{"formula": "Os", "sg": "P63/mmc", "case": "at 4 GPa", "xc": "DFT (PBE)", "cell volume per atom [Å3/atom]": 14, "observed": "Os (P63/mmc) at ambient pressure: volume 13.98 Å³/atom (diffraction)"}
{"formula": "tetragonal ZrVC2", "sg": "P4/mmm", "xc": "PW91", "cell volume per atom [Å3/atom]": 11}
{"formula": "L12 TaCo3", "sg": "Pm-3m", "xc": "EAM (force field)", "cell volume per atom [Å3/atom]": 12, "observed": "volume 12.36 Å³/atom (diffraction)"}
{"formula": "α-disodium disulfide", "sg": "P-62m", "case": "(0001) biaxial strain, ε = +0.8%", "xc": "PET-OMAD-S+D3(BJ) (machine-learned potential)", "cell volume per atom [Å3/atom]": 21, "observed": "unstrained NaS (R-3m): volume 26.23 Å³/atom (diffraction)"}
{"formula": "monoclinic GaAl2N3", "sg": "Cm", "case": "+2% uniaxial deformation along [100]", "xc": "DFT (PBE)", "cell volume per atom [Å3/atom]": 11}
{"formula": "rhombohedral Cs4NiAu6Ge2", "sg": "R-3m", "xc": "DFT (PBE)", "cell volume per atom [Å3/atom]": 29}
{"formula": "rhombohedral Ga2AlN3", "sg": "R3", "xc": "SevenNet-l3i5 (machine-learned potential)", "cell volume per atom [Å3/atom]": 11}
{"formula": "trigonal VSTe", "sg": "P3m1", "xc": "rVV10", "cell volume per atom [Å3/atom]": 22}
{"formula": "Hf3SiNb2N6", "sg": "P-3m1", "case": "+0.5% uniaxial strain along [11-20]", "xc": "DFT (PBEsol)", "cell volume per atom [Å3/atom]": 11}
{"formula": "orthorhombic zinc silicon nitride", "sg": "Pna21", "xc": "DFT (PBE)", "cell volume per atom [Å3/atom]": 11}
{"formula": "orthorhombic CrMnO4", "sg": "Cmmm", "case": "at 5 GPa", "xc": "MACE-MPA-0 (machine-learned potential)", "cell volume per atom [Å3/atom]": 10, "observed": "CrMnO4 (Cmcm) at ambient pressure: volume 12.84 Å³/atom (298 K, diffraction)"}
{"formula": "RuGe", "sg": "Pm-3m", "xc": "DFT (PBEsol)", "cell volume per atom [Å3/atom]": 14}
{"formula": "monoclinic PdAu4Cu3Sn4", "sg": "C2/m", "case": "-0.8% uniaxial deformation along [010]", "xc": "DFT (PBE)", "cell volume per atom [Å3/atom]": 19}
{"formula": "monoclinic FeCrSiGe", "sg": "P21", "xc": "DFT (PBEsol)", "cell volume per atom [Å3/atom]": 12}
{"formula": "rhombohedral MgBi2TiO6", "sg": "R-3", "xc": "DFT (LDA)", "cell volume per atom [Å3/atom]": 12}
{"formula": "IrWO5", "sg": "Amm2", "xc": "CHGNet 0.3.0 (machine-learned potential)", "cell volume per atom [Å3/atom]": 14}
{"formula": "orthorhombic Ga6P5As", "sg": "Pmm2", "case": "(100) biaxial strain, ε = -0.8%", "xc": "PBEsol+D3(BJ)", "cell volume per atom [Å3/atom]": 20}
{"formula": "Al3As2Sb", "sg": "P3m1", "case": "+1.5% biaxial strain in the (10-10) plane", "xc": "PET-OMat-S (machine-learned potential)", "cell volume per atom [Å3/atom]": 26}
{"formula": "trigonal Bi5SbSe3Te3", "sg": "P3m1", "xc": "DFT (LDA)", "cell volume per atom [Å3/atom]": 30}
{"formula": "rhombohedral HgZnSeTe", "sg": "R3m", "xc": "DFT (LDA)", "cell volume per atom [Å3/atom]": 27}
{"formula": "monoclinic SnMoS4", "sg": "Cm", "case": "+1.6% uniaxial deformation along [010]", "xc": "DFT (LDA)", "cell volume per atom [Å3/atom]": 19}
{"formula": "orthorhombic PbHf3Se8", "sg": "Cmmm", "xc": "PET-OMat-S (machine-learned potential)", "cell volume per atom [Å3/atom]": 28}
{"formula": "Fe3NiB2", "sg": "Cmcm", "case": "+2% biaxial strain in the (001) plane", "xc": "DFT (PBEsol)", "cell volume per atom [Å3/atom]": 9}
{"formula": "wurtzite cadmium(II) telluride", "xc": "PET-OMat-S+D3(BJ) (machine-learned potential)", "cell volume per atom [Å3/atom]": 35, "observed": "CdTe (F-43m): volume 34.01 Å³/atom (diffraction)"}